| compound | symmetry | system | functional | remark | result | measured |
|---|---|---|---|---|---|---|
| LiCaFeSb2 | P21/c | - | r²SCAN | - | largest atomic magnetic moment 3.31 μB; μ_0M_s 0.00 T; magnetic energy difference ΔE = E_other − E_FM (lowest-energy other order) -242 meV per magnetic atom | - |
| Hg3Ge3Si5O17 | C2 | - | r²SCAN | - | calculated Kane energy E_P of the lowest direct interband transition 0.19 eV | - |
| divanadium pentoxide | Cmcm, orthorhombic | - | r2SCAN+rVV10 | - | volume per atom 11.0 Å^3/atom | V2O5 (Pmmn): volume = 12.65 Å³/atom (diffraction) |
| Cs₃K(TeO₃)₂ | P3̄m1, trigonal | - | HSE06 | - | calculated bandgap energy 4.64 eV | - |
| SbAsI₆ | R3, rhombohedral | - | r2SCAN+rVV10 | - | E_form -0.28 eV/atom | - |
| Zr₃Po₃Cl₁₄ | P2, monoclinic | - | HSE06+D3 | - | E_form -1.60 eV/atom | - |
| MgCdAs | F4̄3m, cubic | wavelength: 800, thickness: 10 | PBEsol, for the best-conducting or the mean polarisation | - | energy ħω_pl of the lowest plasma resonance (highest-conductivity or mean polarisation) 11.30 eV | - |
| LiAs₃O₄Cl₂ | P1, triclinic | - | r2SCAN+rVV10 | - | energy relative to the most stable decomposition products 28 meV per atom | - |
| tin(II) tungstate | C2/c, monoclinic | - | HSE06 | - | calculated minimum direct band gap 3.49 eV | SnWO4 (β, P213): band gap = 2.7 eV (approximate) |
| RhPdCuGa | F-43m | - | PBEsol | - | volume per atom 13.2 Å^3/atom | - |
| SnGeI4 | P2/m | - | HSE06+D3 | - | volume per atom 36.3 Å^3/atom | - |
| La₂Cu₂I | P6̄m2, hexagonal | - | PBEsol | - | intrinsic (phonon-limited) resistivity along the easy transport direction at room temperature 59.54 uOhm cm; ratio of the largest to the smallest principal resistivity 4.88; resistivity of a square wire of width 8 nm at room temperature 73.3 uOhm cm | - |
| Hg₂Cd | I4/mmm, tetragonal | - | r²SCAN | - | E_form 0.01 eV/atom | - |
| Ra2SnO4 | I4/mmm | - | HSE06 | - | calculated bandgap energy 3.89 eV | - |
| Pa₃In₄ | P4/mbm, tetragonal | - | r²SCAN | the magnetic order is undecided | largest atomic magnetic moment 0.53 μB; μ_0M_s 0.13 T; magnitude of the spin polarization at the Fermi level 15 %; magnetic energy difference ΔE = E_other − E_FM (lowest-energy other order) 0.9 meV per magnetic atom | - |
| beta-VO(PO4) | Pnma | temperature: 300 | Boltzmann equation in r2SCAN | - | κ_l,avg (300 K, phonon BTE, r2SCAN) 4.55 W/(m K); smallest principal value of the lattice thermal conductivity tensor at room temperature calculated with the r²SCAN functional 1.79 W/(m K); ratio of the largest to the smallest principal lattice thermal conductivity at room temperature calculated with r2SCAN 3.7; mean relative phonon linewidth at room temperature (r2SCAN) 1.9 %; coherence fraction κ_C/(κ_P + κ_C) at room temperature from r2SCAN BTE calculations 12 % | - |
| BaCoPtGe₂ | I4̄m2, tetragonal | - | PBEsol | - | ρ_calc 8.83 g/cm3; Fermi-level density of states 0.57 per eV per atom | - |
| potassium lutetium tetrafluoride | Pmma, orthorhombic | - | r²SCAN | - | clamped-ion dielectric permittivity ε(∞) 2.05; lowest optical phonon frequency at Γ -43 cm-1; highest Γ-point phonon frequency including LO–TO splitting 559 cm-1 | - |
| TaI₂Cl₂ | Immm, orthorhombic | - | r2SCAN+rVV10 with independent particles and HSE06's gap, at long wavelengths | - | static birefringence Δn (IPA) 0.234; zero-frequency IPA refractive index n(0) 2.39 | - |
| BaAuGe | P6̄m2, hexagonal | - | PBEsol | - | ω_ln 7.5 meV; intrinsic London penetration depth 71 nm; clean-limit coherence length 41 nm; spread of SC gap Δ(k) over the FS 63 %; product λ⟨ω²⟩ of EPC constant and mean square phonon frequency 93 meV² | - |
| ilmenite magnesium titanium trioxide | - | temperature: 300 | Boltzmann equation in r2SCAN | - | directionally averaged lattice contribution to the thermal conductivity at room temperature (DFT, r2SCAN) 12.0 W/(m K); minimum over directions of the lattice thermal conductivity κ_l at room temperature from r2SCAN Boltzmann transport 11.42 W/(m K); r2SCAN Boltzmann-transport lattice thermal conductivity anisotropy (highest/lowest direction) at room temperature 1.07; mean relative phonon linewidth at room temperature (BTE, r2SCAN) 1.8 %; coherence fraction κ_C/(κ_P + κ_C) at room temperature from r2SCAN BTE calculations 5 % | thermal conductivity = 6.7 W/(m K) (ceramic, 298 K, 1.7% porosity) |
| Ni₃H₄ | Pm3̄m, cubic | - | PBEsol, quasi-harmonic to first order | - | orientationally averaged linear TEC α at room temperature (GGA-PBEsol) 10.5 10⁻⁶/K; average α_L (PBEsol, 300–1000 K) 15.8 10⁻⁶/K; average Grüneisen parameter at room temperature (PBEsol) 1.50; PBEsol temperature derivative of pressure at constant volume at room temperature 5.51 MPa/K | - |
| ordered W₀.₅Mo₀.₅Se₂ | Pmm2, orthorhombic | - | r2SCAN+D4 | - | ρ_calc 7.22 g/cm3 | - |
| Mg₂HfAl₅B₄ | P6̄m2, hexagonal | - | r²SCAN | - | E_form -0.24 eV/atom | - |